First-principles data

With revPBE, we obtain for the (001) surface of B20 RuGe (P213) (4.8 Å film) an E_vac − E_F of 4.37 eV.
Calculations on a nanosheet of tetragonal SiS2 (P42/nmc, tetragonal) (4-layer stack) with rSCAN yield an electron effective mass of 0.28 m_e.
Calculations on a film with its surfaces parallel to the (001) planes of TiO2 (approximately 9 Å thick, with Se on the outermost O sites) with PW91 yield an IP of 6.69 eV.
With DFT-LDA, we obtain for the (11-20) facet of Zr2InC MAX phase (P63/mmc, hexagonal) (6.7-Å-thick slab) an E_vac − E_F of 3.50 eV.
Calculations on the (11-20) facet of trigonal MgCdSSe (P3m1, trigonal) (4.2-Å-thick slab) with HSE06@PBE yield an IP of 7.01 eV.
With MACE-MPA-0 (machine-learned potential), we obtain for the (001) facet of monoclinic HfO2 (10.5-Å-thick slab) an E_surf of 1.19 J/m2.
Calculations on cubic AlN (Fm-3m, cubic) with DFT (PBEsol) yield a cell length a of 4.055 angstrom, a volumetric mass density of 4.084 g cm⁻³, a ⟨d_NN⟩ of 2.027 angstrom and a smallest interatomic separation of 2.027 angstrom. Measurements on AlN (Fm-3m) find a = 4.045 Å (powder). Measurements on AlN (phase not stated) find a density of 3.26 g/cm³ (298 K, hexagonal).
With DFT (PBEsol), we obtain for the (001) surface of orthorhombic NiGe (Pnma) (11.5 Å film) an E_vac − E_F of 4.46 eV.
With DFT (r2SCAN), we obtain for orthorhombic MgFeF4 (Cmmm, orthorhombic) a bulk elastic modulus of 110 GPa.
Calculations on the (11-20) facet of hexagonal CrP (P63/mmc, hexagonal) (6.0-Å-thick slab) with SevenNet-l3i5 (machine-learned potential) yield an E_surf of 1.29 J/m2.
Calculations on rhombohedral ScInGa2O6 (R3, rhombohedral) with MACE-MPA-0 (machine-learned potential) yield a formation energy of -2.30 eV atom⁻¹.
Calculations on Cl substituting for Se (site 4 of 4) in TaWSe4 (P-3m1) (1 in 24) with DFT-LDA (remark: doubtful: it includes the strain energy of another functional's geometry) yield a substitutional energy of -1.39 eV.
Calculations on the (0001) surface of NaBi3 (P63/mmc) (11.2 Å film) with AM05 yield an electronic density of states near the Fermi level (within about 0.2 eV) of 0.645 states/eV per atom.
With r²SCAN+rVV10, we obtain for the (0001) facet of t-Te (9.9-Å-thick slab) an E_vac − E_F of 4.46 eV. When Te (P3121) is measured, the work function is 4.95 eV.
Calculations on a nanosheet of Janus SnSSe (P3m1, trigonal) (3-layer stack) with rev-vdW-DF2 yield a harmonic average of the effective mass of holes over crystal directions of 0.415 m_e.
Calculations on a film with its surfaces parallel to the (11-20) planes of LiInS2 (approximately 8 Å thick, indexed in the ordered unit cell, with O on the outermost S sites) with PBE+D4 yield an IP of 5.79 eV.